With PBEsol, we obtain for a neutral interstitial copper atom in WO3 (Cmmm, orthorhombic) (32-atom supercell at +0.75% (110) epitaxial strain) a maximum atomic displacement in the host lattice of 0.042 Å.

Calculations on a (110)-oriented surface of Fe3Ni2 (I4/mmm, tetragonal) (5.3 Å slab) with PBE yield a density of states within about 0.2 eV of the Fermi energy of 1.069 states/eV per atom, a degree of spin polarisation around E_F of -68.46 % and a largest single-site spin moment (m_max) of 2.969 μB.

Calculations on calcite LuBO3 (R-3c, rhombohedral) with SevenNet-l3i5 (machine-learned potential) yield a formation enthalpy of -3.15 eV/atom.

With HSE06, we obtain for Al2NP (P3m1, trigonal) (with +1% equibiaxial strain parallel to (0001) in the ordered crystal's frame) a computed largest gap near E_F of 0.265 eV and a computed energy separation between the highest filled and lowest empty states of 0.265 eV.

Calculations on Fe4Co6MnNi5 (Fmmm, orthorhombic) with LDA (remark: doubtful) yield a formation enthalpy of -0.01 eV/atom.

Calculations on a (110)-oriented surface of PtAgCuZn (Pmm2, orthorhombic) (11.2 Å slab) with PBEsol (remark: doubtful: the k-mesh, or the interpolation on it, may be too coarse) yield an E_vac − E_F of 4.98 eV.

With PBE+D3(BJ), we obtain for Ga2SeS (P3m1, trigonal) an a-axis length of 3.694 Å, a lattice parameter c of 15.62 Å, a volumetric mass density of 4.505 g/cc, an average nearest-neighbor distance of 2.418 Å and an avg. interlayer spacing of 7.811 Å.

With LDA, we obtain for KRbWCl6 (F-43m, cubic) a formation enthalpy of -1.56 eV/atom.

With PBEsol, we obtain for a (110)-oriented surface of CsRb3 (Fm-3m, cubic) (12.0 Å slab) a computed energy band gap of 0.00 eV.

Calculations on a neutral Sn vacancy in SnGe2Si5 (R3m) (32-atom cell) with PBE (remark: doubtful: the moment doesn't fit the electron count, so bands are partly filled on this k-mesh) yield a total spin magnetic moment of the cell of 1.04 μB and a largest single-site spin moment (m_max) of 0.095 μB.

With PBE0, we obtain for substitutional silver on the nickel site in half-Heusler ScNiSb (F-43m, cubic) (12.5% Ag doping) a computed largest gap near E_F of 0.226 eV and a computed energy separation between the highest filled and lowest empty states of 0.000 eV. Experiment gives undoped ScNiSb (F-43m) a band gap of 0.38 eV (Arrhenius fit of resistivity).

Calculations on NbWMoReS8 (Pmm2, orthorhombic) with GFN1-xTB (tight binding) (remark: doubtful: it relaxed to a cell whose proportions differ from the given one's by over 8%) yield a computed energy band gap of 0.00 eV.